Calculated properties

DFT (PBEsol) run on SrO2 (Pa-3) (remark: without LO-TO splitting) finished: highest optical phonon frequency at Γ = 890 1/cm; vs observed: SrO2 (I4/mmm): highest zone-centre phonon = 865 cm⁻¹ (powder, Raman)
vdW-DF2 run on BiIn₄Sb₃ (P-43m), +2.4% uniaxial strain parallel to [001] finished: E(ε) − E(0) = 1.628 meV per atom, axial stress under uniaxial loading (tensile positive) = 0.594 GPa
HSE06+D3 run on AuAgN₄Te₂ (P-1), +1.5% uniaxial strain parallel to [010] (remark: without LO-TO splitting) finished: highest optical phonon frequency at Γ = 2547 1/cm
HSE06 hybrid DFT run on PbSnGe₃Si₃ (Pm) finished: atomic volume = 25 Å³/atom
SevenNet-l3i5+D3(BJ) (machine-learned potential) run on RhNbSi (F-43m) finished: polycrystalline longitudinal elastic wave velocity v_l = 6.147 km/s, transverse elastic wave velocity in the polycrystal = 2.482 km/s, elastic Debye temperature θ_D = 328.0 K
optPBE-vdW run on CmPd2 (Fd-3m) (remark: not the ground state) finished: density of states within about 0.2 eV of the Fermi energy = 0.431 states/eV per atom, spin polarisation near the Fermi level = 4.73 %, largest atomic spin magnetic moment = 6.734 μB
r²SCAN+rVV10 run on 1T-VTe₂, (0001) plane strained biaxially by -3% finished: density of states within about 0.2 eV of the Fermi energy = 0.602 states/eV per atom, average Fermi velocity = 2.298 10⁵ m/s, spin polarisation near the Fermi level = 73.31 %, largest atomic spin magnetic moment = 1.565 μB
PET-OMAD-S (machine-learned potential) run on In2AlSb3 (Imm2) finished: atomic volume = 33 Å³/atom
MACE-MPA-0 (machine-learned potential) run on Ti₂Hf₂CN₂ (Imm2) finished: compression modulus = 234 GPa
rVV10 run on hexagonal GaTe (P6₃/mmc), -2.4% uniaxial strain parallel to [1-100] finished: lowest zone-center optical phonon frequency (negative if imaginary) = 16.17 1/cm
MACE-MPA-0 (machine-learned potential) run on Zr4PtCu (I422) finished: compression modulus = 120 GPa
MACE-MPA-0 (machine-learned potential) run on B₃N₂P (P3m1) (remark: without LO-TO splitting) finished: highest optical phonon frequency at Γ = 1026 1/cm
PET-OMAD-S (machine-learned potential) run on CdMg₃Ca₂Sb₄ (Cm) finished: compression modulus = 41 GPa
r2SCAN meta-GGA run on A15 IrV₃ (Pm-3n), shear strain of +1.5% between the [001] and [110] directions finished: mean distance to the closest neighbouring atom = 2.445 Å, shortest Ir–neighbor distance in the first coordination shell = 2.648 Å, maximum first-shell Ir–neighbour separation r_max = 2.670 Å
r²SCAN-L run on WNb₅ (Cmmm) finished: density of states within about 0.4 eV of the Fermi energy = 1.258 states/eV per atom
SevenNet-l3i5+D3(BJ) (machine-learned potential) run on half-Heusler PdScSb (F-43m) finished: ΔH_f = -1.1 eV per atom